First-principles data

Formula, Symmetry, Case, Method, Remark, Result, expt.
Si5GeN8, Cc, -, DFT-r2SCAN, -, hole mass (harmonic mean over directions) 1.412 m_e, -
Pd3AuCu4, Pmm2, -3% uniaxial strain along [001], DFT-PBEsol, "doubtful: the k-mesh, or the interpolation on it, may be too coarse", density of states within about 0.2 eV of the Fermi level 0.413 states/eV per atom, -
Mn4SeTe3, P4mm, -0.5% biaxial strain in the (001) plane, DFT-PBE, -, calculated band gap 0.4 eV, -
AgP2VSe6, #5, -, PBE+D3(BJ), -, formation energy -0.2 eV/atom, -
aluminum tantalate, #65, -, PET-OMAD-S (machine-learned potential), without LO-TO splitting, highest zone-center phonon frequency 831 cm-1, -
27R-silicon carbide, -, "ε_[1-100] = -0.8%, uniaxial", DFT-PBEsol, -, lattice constant a 3.063 Å; lattice constant c 68.08 Å; density 3.234 g/cm³; mean distance to the nearest neighbour 1.878 Å; shortest distance from Si to its first shell of neighbours 1.877 Å; longest distance from Si to its first shell of neighbours 1.894 Å, "unstrained SiC (27R, R3m): a = 3.08, c = 68 Å, density 3.21 g/cm³"
hexagonal close-packed palladium, -, -, DFT-PBEsol, -, density of states within about 0.2 eV of the Fermi level 2.308 states/eV per atom; mean Fermi velocity 2.536 10⁵ m/s, -
Ca2FeVO6, #123, -, DFT-PBE, -, net magnetic moment 0.3 μB/atom, -
CaNi4O7, #15, -, DFT-r2SCAN, -, largest spin moment on one atom 1.750 μB, -
MgZnO2, #156, -, DFT-PBE, -, calculated band gap 1.7 eV, "MgZnO2 (alloy, P63mc): band gap 4.5 eV (film)"
Ge4SSe7, #5, -, DFT-PBE, -, calculated smallest direct gap 1.753 eV, -
beta-beryllium oxide, -, "(001) biaxial strain, ε = +2%", DFT-PBE, -, static dielectric constant 7, "unstrained BeO (P63mc): static permittivity 7 (ceramic, at 1 MHz)"
NaScHf2O6, #38, -, MACE-MPA-0+D3(BJ) (machine-learned potential), -, formation energy -3.3 eV/atom, -
In4Sn3Pb, #121, -, RPBE, -, calculated band gap 0.0 eV, -
CuGaSiO4, #24, under an applied pressure of 3 GPa, DFT-HSE06, -, calculated band gap 2.2 eV, -
LiH2N, #56, -, PBE+D3, -, volume 7 Å³/atom, LiH2N (I-4): volume 8.15 Å³/atom (diffraction)
Y2ScGaN4, #8, -, PET-OMAD-S+D3(BJ) (machine-learned potential), -, lowest optical phonon at the zone centre (negative if imaginary) 94.67 cm⁻¹, -
SbSeS, C2/m, at 1 GPa, PBE+D3(BJ), -, lattice constant a 15.76 Å; lattice constant b 3.956 Å; lattice constant c 11.18 Å; density 5.503 g/cm³; mean distance to the nearest neighbour 2.464 Å; shortest distance from Se to its first shell of neighbours 2.387 Å, -
PrFe5Sn, #62, -, DFT-PBE, -, formation energy 0.0 eV/atom, -
silver, #225, -, DFT-r2SCAN, -, volume 17 Å³/atom, volume 17.06 Å³/atom (diffraction)
MoSeTe, #164, "(0001) biaxial strain, ε = -3.6%", PET-OMAD-S+D3(BJ) (machine-learned potential), -, "energy relative to the unstrained cell 33.48 meV/atom; mean in-plane stress, positive in tension -7.655 GPa", -
Sc3HfCu8, R3m, -, DFT (LDA), -, formation energy -0.2 eV/atom, -
gamma-TiAl, P4/mmm, -, DFT-r2SCAN, -, density of states within about 0.2 eV of the Fermi level 0.800 states/eV per atom; mean Fermi velocity 4.082 10⁵ m/s; shear modulus (Hill average) 77.75 GPa; Young's modulus (Hill average) 191.9 GPa; Poisson's ratio (Hill average) 0.234; longitudinal speed of sound in a polycrystal 7.608 km/s, "TiAl (γ, P4/mmm): shear modulus 75.7 GPa (298 K), Young's modulus 175 GPa, Poisson's ratio 0.238"
sodium antimonite, #166, under an applied pressure of 4.5 GPa, DFT-PBE, -, density 5.277 g/cm³; mean distance to the nearest neighbour 2.380 Å; mean distance from the Sb site to its 4 nearest neighbours 2.354 Å, -